Calculated properties

crystal & space group & case & functional & remark & result & experiment \\
\hline
Li$_{2}$TeI$_{6}$ & R-3 & - & PET-MAD-S 1.6+D3(BJ) (machine-learned potential) & - & bulk modulus 14 GPa & - \\
BiInSe$_{2}$ & R-3m & - & HSE06 & doubtful: the k-points may have missed a band edge, or a crossing of bands & calculated smallest direct gap 0.159 eV & - \\
Zn3SeTe2 & C222 & +1.5% biaxial strain in the (001) plane & PBEsol & - & mean electron mass 0.06 m_e & - \\
Y3VCo8 & R3m & - & PBEsol & doubtful & volume 14 Å³/atom & - \\
Zr2Sn & P4/nmm & - & HSE12s & - & calculated band gap 0.0 eV & - \\
B1 BeO & - & - & optPBE-vdW & - & calculated smallest direct gap 8.428 eV & BeO (P63mc): band gap 10.6 eV \\
monoclinic ZrO2 & P21/c & +2.25% shear strain between [100] and [010] & r2SCAN & - & calculated band gap 4.1 eV & unstrained ZrO2 (P21/c): band gap 5.3 eV \\
C$_{28}$H$_{20}$N$_{2}$O$_{2}$S$_{2}$ & P2$_{1}$/c & - & r2SCAN+D3(BJ) & without LO-TO splitting & top optical phonon 3231 cm-1 & - \\
HfSnS$_{4}$ & P-4m2 & - & PET-OMat-S (machine-learned potential) & - & volume 24 Å³/atom & - \\
HfTiVSe6 & Cm & -1.5% uniaxial strain along [010] & r2SCAN+D3(BJ) & - & lattice constant a 13.75 Å; lattice constant b 3.518 Å; lattice constant c 8.704 Å; density 6.219 g/cm³; mean distance to the nearest neighbour 2.551 Å; shortest distance from Hf to its first shell of neighbours 2.606 Å & - \\
RbMg4Sb3 & P4/mmm & - & HSE06 & - & mean electron mass 0.36 m_e & - \\
BaLiSeF & P4/nmm & - & PBEsol & - & energy of formation -2.5 eV/atom & - \\
TaNiGa & Cmcm & - & LDA & - & density of states within about 0.2 eV of the Fermi level 0.443 states/eV per atom & - \\
Sr2FeTaO6 & P4/mmm & +3% biaxial strain in the (001) plane, other dimensions held & rev-vdW-DF2+U & - & largest spin moment on one atom 4.290 μB & - \\
Ca$_{5}$Pb$_{4}$Al & P4/mmm & - & PET-OMAD-S (machine-learned potential) & - & shear modulus (Hill average) 12.65 GPa; Young's modulus (Hill average) 33.77 GPa; elastic constant C11 42.53 GPa; elastic constant C12 25.51 GPa; elastic constant C13 32.44 GPa; elastic constant C33 43.17 GPa & - \\
Fe$_{8}$Ag & I4/mmm & under biaxial strain of -3.6% in the (001) plane, other dimensions fixed & EAM (force field) & - & energy relative to the unstrained cell 37.49 meV/atom; mean in-plane stress, positive in tension -14.57 GPa & - \\
Co2Pt2Ni3 & R-3m & -3.6% uniaxial strain along [1-100], other dimensions held & PBEsol & - & density of states within about 0.2 eV of the Fermi level 1.211 states/eV per atom; spin polarisation near the Fermi level -71.98 %; largest spin moment on one atom 1.786 μB; energy relative to the unstrained cell 24.10 meV/atom; uniaxial stress, positive in tension -18.98 GPa & - \\
AsS & C2/c & under 4.5 GPa pressure & LDA & - & volume 19 Å³/atom & AsS (C2/c) at ambient pressure: volume 25.08 Å³/atom (diffraction) \\
ZnSb$_{2}$SeSCl$_{2}$ & Cm & - & r2SCAN & - & energy of formation -0.6 eV/atom & - \\
AlTi$_{4}$Mo$_{5}$ & P4/mmm & - & r2SCAN & doubtful & density of states within about 0.2 eV of the Fermi level 1.179 states/eV per atom & - \\
AlB2-type TaB$_{2}$ & P6/mmm & - & r2SCAN & - & elastic constant C13 209.0 GPa; elastic constant C33 472.9 GPa; elastic constant C44 218.9 GPa; Poisson's ratio (Hill average) 0.231; longitudinal speed of sound in a polycrystal 6.958 km/s; transverse speed of sound in a polycrystal 4.117 km/s & - \\
TiMnFe$_{2}$Ir$_{2}$Al$_{2}$ & Fmm2 & - & r2SCAN & doubtful: the cells may be in different spin or electronic states, so their differences needn't come from the stated change & density of states within about 0.4 eV of the Fermi level 0.597 states/eV per atom; spin polarisation near the Fermi level 15.22 % & - \\
FeAu & R-3m & FM ordering & r2SCAN & - & volume 15 Å³/atom & - \\
ZnMg$_{4}$Se$_{2}$Te$_{3}$ & C2/m & - & r2SCAN & - & calculated smallest direct gap 1.346 eV & - \\
Mo$_{3}$Au$_{5}$ & Cmmm & - & PET-OMat-S (machine-learned potential) & - & bulk modulus 163 GPa & - \\
ordered MgAs$_{0.5}$P$_{3.5}$ & P1 & ε_[001] = -3%, uniaxial & PET-OMAD-S (machine-learned potential) & - & volume 19 Å³/atom & - \\
BaAl2ZrO6 & P21/c & at 2.5 GPa & HSE06@PBE & - & calculated smallest direct gap 5.798 eV & - \\
Ta$_{7}$Li$_{6}$ & R-3m & - & r2SCAN & - & volume 16 Å³/atom & - \\
Ti$_{3}$AuIn$_{2}$ & P4/mmm & +3% biaxial strain parallel to (001) & PBEsol & - & density of states within about 0.2 eV of the Fermi level 0.916 states/eV per atom; energy relative to the unstrained cell 14.25 meV/atom; mean in-plane stress, positive in tension 4.063 GPa & - \\
Ti$_{2}$MoGe$_{2}$ & P4/mbm & - & r2SCAN+D3(BJ)-ATM & - & density of states within about 0.2 eV of the Fermi level 0.353 states/eV per atom & - \\
CaCdGa$_{3}$ & I-4m2 & - & PBEsol & - & elastic constant C33 130.7 GPa; elastic constant C44 35.22 GPa; Poisson's ratio (Hill average) 0.262; longitudinal speed of sound in a polycrystal 4.159 km/s; transverse speed of sound in a polycrystal 2.362 km/s; elastic Debye temperature 285.8 K & - \\
tetragonal BaPdSiGe2 & I4mm, no. 107 & - & LDA & - & density of states within about 0.2 eV of the Fermi level 0.390 states/eV per atom & - \\